Simulation summary

NaHf2VF11 (space group C2/m, monoclinic) was studied in r²SCAN+U (remark: has imaginary modes; without LO-TO splitting), where its maximum zone-center phonon frequency (no LO-TO splitting) equals 638 cm^-1.
Within r²SCAN+rVV10, Se2F (space group P1, triclinic) (remark: without LO-TO splitting) is found to have a maximum zone-center phonon frequency (no LO-TO splitting) of 456 cm^-1.
Within r2SCAN, chalcopyrite CuInSe2 (space group I-42d, tetragonal) (remark: without LO-TO splitting) is found to have a maximum zone-center phonon frequency (no LO-TO splitting) of 211 cm^-1. In experiments on CuInSe2 (I-42d), the highest zone-centre phonon is 212 cm⁻¹ (unpolarised far-infrared reflectivity).
Ba2CaMg3F12 (space group R-3m, rhombohedral) was studied in r2SCAN (remark: has imaginary modes; without LO-TO splitting), where its maximum zone-center phonon frequency (no LO-TO splitting) equals 589 cm^-1.
Within r²SCAN+rVV10, ZnMnGa4Se8 (space group P-4, tetragonal) (remark: without LO-TO splitting) is found to have a maximum zone-center phonon frequency (no LO-TO splitting) of 272 cm^-1.
Within r²SCAN+U, CaMn2F10 (space group C2, monoclinic) (remark: has imaginary modes; without LO-TO splitting) is found to have a maximum zone-center phonon frequency (no LO-TO splitting) of 720 cm^-1.
Within r2SCAN, Cu2Nb8O21 (space group C2/m) (remark: without LO-TO splitting) is found to have a maximum zone-center phonon frequency (no LO-TO splitting) of 906 cm^-1.
ZnIn2Se4 (space group P-42m) was studied in r²SCAN+rVV10 (remark: without LO-TO splitting), where its maximum zone-center phonon frequency (no LO-TO splitting) equals 216 cm^-1.